Computed values

ThAu2Al2 in P4/nmm | PET-OMat-S (machine-learned potential) | elastic constant C44 58.37 GPa | Poisson's ratio (Voigt–Reuss–Hill average) 0.311 | longitudinal sound speed in the polycrystalline material 4.012 km s⁻¹ | aggregate shear-wave velocity V_S 2.103 km s⁻¹ | Debye temperature from elastic constants 256.3 K
InLaLi2 in #225 | GGA-PBE | elastic constant C44 26.60 GPa | Poisson's ratio (Voigt–Reuss–Hill average) 0.220 | longitudinal sound speed in the polycrystalline material 3.890 km s⁻¹ | aggregate shear-wave velocity V_S 2.330 km s⁻¹ | Debye temperature from elastic constants 271.4 K
CuMnP in #189 | MACE-MPA-0 (machine-learned potential) (remark: doubtful: it relaxed to a cell whose proportions differ from the given one's by over 8%) | elastic constant C44 42.88 GPa
akimotoite (MgSiO3) in R-3 | rigid-ion Morse (force field) | elastic constant C44 64.20 GPa | Poisson's ratio (Voigt–Reuss–Hill average) 0.322 | longitudinal sound speed in the polycrystalline material 9.002 km s⁻¹ | aggregate shear-wave velocity V_S 4.617 km s⁻¹ | Debye temperature from elastic constants 733.3 K [observed: C44 106 GPa (ilmenite, single crystal), Poisson's ratio 0.24 (akimotoite), longitudinal speed of sound 10.11 km/s (ilmenite, 298 K, isotropic aggregate (VRH)), transverse speed of sound 5.9 km/s (ilmenite, 298 K, isotropic aggregate (VRH)), Debye temperature 943 K (from elastic constants, from the density and sound velocities measured by Weidner and Ito)]
Mg2CrB6 in P6/mmm | PET-OMat-S (machine-learned potential) | elastic constant C44 91.19 GPa
Rh in #225 | GGA-PBE | elastic constant C44 187.0 GPa [observed: C44 184 GPa (fcc, 300 K)]
ordered Mg0.25Cd0.25Zn0.5S in #156 | MACE-MPA-0 (machine-learned potential) | elastic constant C44 15.94 GPa | Poisson's ratio (Voigt–Reuss–Hill average) 0.342 | longitudinal sound speed in the polycrystalline material 4.853 km s⁻¹ | aggregate shear-wave velocity V_S 2.376 km s⁻¹ | Debye temperature from elastic constants 281.8 K
HgS3Zn2 in #156 | Stillinger-Weber (force field) | elastic constant C44 21.99 GPa | Poisson's ratio (Voigt–Reuss–Hill average) 0.357 | longitudinal sound speed in the polycrystalline material 4.688 km s⁻¹ | aggregate shear-wave velocity V_S 2.212 km s⁻¹ | Debye temperature from elastic constants 266.6 K
CsF6GeRb in #156 | SevenNet-l3i5 (machine-learned potential) | elastic constant C44 6.13 GPa | Poisson's ratio (Voigt–Reuss–Hill average) 0.258 | longitudinal sound speed in the polycrystalline material 2.412 km s⁻¹ | aggregate shear-wave velocity V_S 1.377 km s⁻¹ | Debye temperature from elastic constants 171.1 K
ordered Sn0.2Si0.8C in #160 | PET-OMAD-S (machine-learned potential) | elastic constant C44 118.3 GPa | Poisson's ratio (Voigt–Reuss–Hill average) 0.202 | Vickers hardness (empirical model) 21.50 GPa | longitudinal sound speed in the polycrystalline material 9.480 km s⁻¹ | aggregate shear-wave velocity V_S 5.795 km s⁻¹ | Debye temperature from elastic constants 846.4 K
BaO9Ru3Sr2 in #123 | MACE-MPA-0 (machine-learned potential) | elastic constant C44 66.16 GPa | Poisson's ratio (Voigt–Reuss–Hill average) 0.343 | longitudinal sound speed in the polycrystalline material 6.124 km s⁻¹ | aggregate shear-wave velocity V_S 2.997 km s⁻¹ | Debye temperature from elastic constants 427.6 K
In6P5As in P3m1 | GFN1-xTB (tight binding) | elastic constant C44 18.09 GPa | Poisson's ratio (Voigt–Reuss–Hill average) 0.342 | Vickers hardness (empirical model) 3.482 GPa | longitudinal sound speed in the polycrystalline material 4.503 km s⁻¹ | aggregate shear-wave velocity V_S 2.208 km s⁻¹ | Debye temperature from elastic constants 246.5 K
Rb2FCl in P4/mmm | PET-MAD-S 1.6 (machine-learned potential) | elastic constant C44 8.29 GPa | Poisson's ratio (Voigt–Reuss–Hill average) 0.249 | longitudinal sound speed in the polycrystalline material 3.458 km s⁻¹ | aggregate shear-wave velocity V_S 2.000 km s⁻¹ | Debye temperature from elastic constants 211.6 K
InN2Y in #166 | PET-MAD-S 1.6 (machine-learned potential) | elastic constant C44 67.78 GPa | Poisson's ratio (Voigt–Reuss–Hill average) 0.301 | longitudinal sound speed in the polycrystalline material 6.476 km s⁻¹ | aggregate shear-wave velocity V_S 3.453 km s⁻¹ | Debye temperature from elastic constants 482.4 K
fcc Al | r²SCAN | elastic constant C44 50.10 GPa [observed: C44 28 GPa (fcc, single crystal, 298 K)]
MgN2Tl2 in #166 | MACE-MPA-0 (machine-learned potential) | elastic constant C44 18.07 GPa | Poisson's ratio (Voigt–Reuss–Hill average) 0.331 | longitudinal sound speed in the polycrystalline material 3.630 km s⁻¹ | aggregate shear-wave velocity V_S 1.823 km s⁻¹ | Debye temperature from elastic constants 241.1 K
InGaAlP3 in P3m1 | GFN1-xTB (tight binding) | elastic constant C44 28.83 GPa
PbS2Sn in #166 | PET-OMat-S (machine-learned potential) | elastic constant C44 42.79 GPa | Poisson's ratio (Voigt–Reuss–Hill average) 0.290 | longitudinal sound speed in the polycrystalline material 3.793 km s⁻¹ | aggregate shear-wave velocity V_S 2.064 km s⁻¹ | Debye temperature from elastic constants 231.4 K
CdHgS3Zn in #156 | Stillinger-Weber (force field) | elastic constant C44 27.24 GPa | Poisson's ratio (Voigt–Reuss–Hill average) 0.314 | longitudinal sound speed in the polycrystalline material 4.605 km s⁻¹ | aggregate shear-wave velocity V_S 2.398 km s⁻¹ | Debye temperature from elastic constants 280.6 K
AsBr2KSn2 in #187 | GGA-PBE | elastic constant C44 15.25 GPa | Poisson's ratio (Voigt–Reuss–Hill average) 0.307 | longitudinal sound speed in the polycrystalline material 3.150 km s⁻¹ | aggregate shear-wave velocity V_S 1.661 km s⁻¹ | Debye temperature from elastic constants 173.8 K
ordered ZnSn0.5Si0.5O3 in #146 | MACE-MPA-0 (machine-learned potential) | elastic constant C44 91.26 GPa
Al2Pt3Ti in #164 | PET-OMat-S (machine-learned potential) | elastic constant C44 33.40 GPa
B2 YAu in Pm-3m | GGA-PBE | elastic constant C44 34.73 GPa | Poisson's ratio (Voigt–Reuss–Hill average) 0.328 | longitudinal sound speed in the polycrystalline material 3.603 km s⁻¹ | aggregate shear-wave velocity V_S 1.825 km s⁻¹ | Debye temperature from elastic constants 212.9 K
ordered In0.75Ga0.25Se in #156 | PET-OMat-S+D3(BJ) (machine-learned potential) | elastic constant C44 9.82 GPa | Poisson's ratio (Voigt–Reuss–Hill average) 0.267
chalcopyrite AgInTe2 | GGA-PBE | elastic constant C44 18.70 GPa | Poisson's ratio (Voigt–Reuss–Hill average) 0.337 | longitudinal sound speed in the polycrystalline material 3.104 km s⁻¹ | aggregate shear-wave velocity V_S 1.540 km s⁻¹ | Debye temperature from elastic constants 157.2 K [observed: longitudinal speed of sound 3.159 km/s (diamond-like, ceramic, ultrasonic resonance interference), transverse speed of sound 1.516 km/s (diamond-like, ceramic, ultrasonic resonance interference), Debye temperature 156 K (chalcopyrite, calorimetric, 0 K value, low-temperature specific heat)]
ordered InSb0.5As0.5 in #115 | PET-MAD-S 1.6 (machine-learned potential) | elastic constant C44 31.28 GPa | Poisson's ratio (Voigt–Reuss–Hill average) 0.295 | Vickers hardness (empirical model) 3.529 GPa | longitudinal sound speed in the polycrystalline material 3.787 km s⁻¹ | aggregate shear-wave velocity V_S 2.041 km s⁻¹ | Debye temperature from elastic constants 214.7 K
Fe5Mn2 in #166 | MACE-MPA-0 (machine-learned potential) | elastic constant C44 49.86 GPa | Poisson's ratio (Voigt–Reuss–Hill average) 0.183 | longitudinal sound speed in the polycrystalline material 4.336 km s⁻¹ | aggregate shear-wave velocity V_S 2.701 km s⁻¹ | Debye temperature from elastic constants 400.0 K
MgNSbSi in #156 | GGA-PBEsol | elastic constant C44 11.93 GPa
B2 RuAl in Pm-3m | GGA-PBEsol | elastic constant C44 135.3 GPa | Poisson's ratio (Voigt–Reuss–Hill average) 0.276 | longitudinal sound speed in the polycrystalline material 6.801 km s⁻¹ | aggregate shear-wave velocity V_S 3.780 km s⁻¹ | Debye temperature from elastic constants 530.0 K [observed: Poisson's ratio 0.28 (polycrystal, experimental column of Table 8)]
HgTe3Zn2 in #186 | Stillinger-Weber (force field) | elastic constant C44 15.01 GPa | Poisson's ratio (Voigt–Reuss–Hill average) 0.336 | longitudinal sound speed in the polycrystalline material 3.339 km s⁻¹ | aggregate shear-wave velocity V_S 1.661 km s⁻¹ | Debye temperature from elastic constants 178.5 K
Cd8PdV3 in #123 | MACE-MPA-0 (machine-learned potential) (remark: not the ground state) | elastic constant C44 38.06 GPa
ordered InSe0.5S0.5 in #160 | SevenNet-l3i5+D3(BJ) (machine-learned potential) | elastic constant C44 6.57 GPa